First-principles data

[rev-vdW-DF2] Pt3SSe2Te3, sheet: ΔHf = -0.29 eV per atom
[PBEsol] Al2 B1 P3 (P3m1, trigonal): average electron effective mass = 0.35 m₀
[GFN1-xTB (tight binding)] As2 B4 P1 Sb1 (P-42m, tetragonal): volume per atom = 13.6 Å³/atom
[MACE-MPA-0+D3(BJ) (machine-learned potential)] cristobalite-type GeO₂ (P4₁2₁2, tetragonal): total energy with respect to the P6222 structure = -66.13 meV/atom
[PBEsol] α-quartz SiO₂, (0001)-plane biaxial strain: -1.2% (remark: without LO-TO splitting): highest-frequency Γ mode without LO–TO splitting = 1137 1/cm [measured: unstrained SiO2 (P3221): highest zone-centre phonon 1157 cm⁻¹ (1.5 K, infrared reflectivity fit)]
[PBEsol] Pd1 Pt3 Si4 (Pm, monoclinic), (100)-plane biaxial strain: +2.4%: volume per atom = 15.2 Å³/atom
[PBEsol] Al3 As2 P1 (Cmc2₁, orthorhombic), -1.5% [010] uniaxial strain: average electron effective mass = 0.31 m₀
[revPBE] rhombohedral BaTiO3 (R3m), -1% biaxial strain in the (0001) plane: E_strain = 2.411 meV/atom, avg. in-plane stress (+ = tension) = -2.631 GPa
[PBEsol] Al3 Cu1 Ni1 Rh1 (Cmcm, orthorhombic): min. optical phonon freq. at Γ (imag. as negative) = -75.65 1/cm
[LDA] AsVS2Se2 (P3m1): DOS within ~0.2 eV of EF = 0.582 states/eV per atom, spin polarization ratio near the Fermi energy = -11.90 %, largest single-site spin moment (m_max) = 0.542 μ_B
[PET-OMat-S (machine-learned potential)] Al1 O3 Sc1 (R32, rhombohedral), -2.4% [0001] uniaxial strain: E_strain = 4.283 meV/atom, stress along the uniaxial loading direction (positive for tension) = -5.920 GPa
[LDA] O9 Te1 W2 (Imma, orthorhombic), Imma site ordering, fraction of unlike pairs = 67% (remark: doubtful: it includes the strain energy of another functional's geometry): ΔHf = -1.95 eV per atom